## B3 magnesium telluride, at p = 3 GPa
MGGAC results
calculated E_g: 3.61 eV
experimental value: MgTe (F-43m) at ambient pressure: band gap 3.5 eV (quoted in the Experimental column of Table 1)

## ZrSn2S6 (P-31m), P-31m order with 67% unlike pairs
r2SCAN50 results
calculated E_g: 4.16 eV

## Tl3ZnAsSe4 (P1), +1% equibiaxial strain in (001), other strain components zero
PBEsol+D3(BJ) results
calculated E_g: 0.18 eV

## HfIn2Br2I4 (C2/m), biaxially strained by -3% in the (100) plane
LAK results
calculated E_g: 2.27 eV

## InRu2Ta (Fm-3m)
DFT (PBEsol) results
calculated E_g: 0.00 eV

## Cu3Al2Sn (Amm2), on the lattice of Cu3In2Sn
r2SCAN meta-GGA results
calculated E_g: 0.00 eV

## Sn4PtNiFe2V4 (I-4)
HSE06 hybrid DFT results
calculated E_g: 0.83 eV

## HgAsP (C2), uniaxially strained by -1.2% along [010]
HSE06 hybrid DFT results
calculated E_g: 0.00 eV

## Sn3C4 (C2/m)
rMS-RPBEl results
calculated E_g: 0.00 eV

## orthorhombic lanthanum tantalate
vdW-DF3-opt2 results
calculated E_g: 3.39 eV

## Ti2LaB2 (I4/mmm)
HSE06 hybrid DFT results
calculated E_g: 0.00 eV

## MnPd5Bi (P4/mmm), spins 120° spiral
DFT (PBEsol) results
calculated E_g: 0.00 eV

## Bi3S3O2 (I4/mmm), at p = 4 GPa
HSE06+D3 results
calculated E_g: 0.52 eV

## Ga5As2Sb3 (R3m), biaxially strained by -0.75% in the (0001) plane
vdW-DF results
calculated E_g: 0.00 eV

## MoAl (C2/m)
PBEsol+DMFT results
calculated E_g: 0.00 eV

## Sn2PtTe6 (P-3m1)
HSE06 hybrid DFT results
calculated E_g: 0.00 eV

## NbHf2AlO8 (I-4m2), biaxially strained by -1.6% in the (001) plane
DFT (PBEsol) results
calculated E_g: 2.58 eV

## AlB2-type manganese diboride, [1-100]–[0001] shear strain: +1.12%
HISS results
calculated E_g: 0.00 eV
experimental value: unstrained MnB2 (P6/mmm): band gap 0 eV (a metal, no gap)

## AlCr2LaO6 (R3)
HSE06 hybrid DFT results
remark: not the ground state
calculated E_g: 4.01 eV

## CaGaAlSe2TeS (P1)
evGW@r2SCAN results
calculated E_g: 3.86 eV

## GeSi13 (Cm), uniaxially strained by +1.6% along [010]
HSE06@PBE results
calculated E_g: 0.97 eV

## C6Cl4O2 (P21/c)
HSE06+D3 results
calculated E_g: 2.57 eV

## SnPb2S3 (Pmmn)
HSE06 hybrid DFT results
calculated E_g: 1.19 eV

## HgCsSbCl6 (P312)
GW (G0W0@HSE06) results
calculated E_g: 4.69 eV

## Pd2Si (P-62m), -2% biaxial strain in the (11-20) plane
DFT (PBEsol) results
calculated E_g: 0.00 eV
experimental value: unstrained Pd2Si (P-62m): band gap 0 eV (a metal, no gap)

## NbZrHfN3 (P3m1)
r2SCAN meta-GGA results
calculated E_g: 0.00 eV

## Pb5STe2Se2 (Imm2), +1.5% uniaxial strain along [010], other dimensions held
HSE06 hybrid DFT results
calculated E_g: 0.86 eV

## B6AlPSb6 (Imm2)
HISS results
calculated E_g: 1.41 eV

## HfTi2Cr2N5 (R3m), +2.4% biaxial strain in the (0001) plane
HSE12 results
calculated E_g: 0.00 eV

## H2Ca2O3 (P-3m1), uniaxially strained by +0.8% along [11-20]
HSE06 hybrid DFT results
calculated E_g: 5.62 eV

## Co3Al2Si (P4/mmm), spins alternating (110) planes
PBEsol+SOC results
calculated E_g: 0.00 eV

## RhRb3O4 (I4/mmm), [100] axis strained by -3%, remaining dimensions unchanged
v2-sregTM results
calculated E_g: 0.00 eV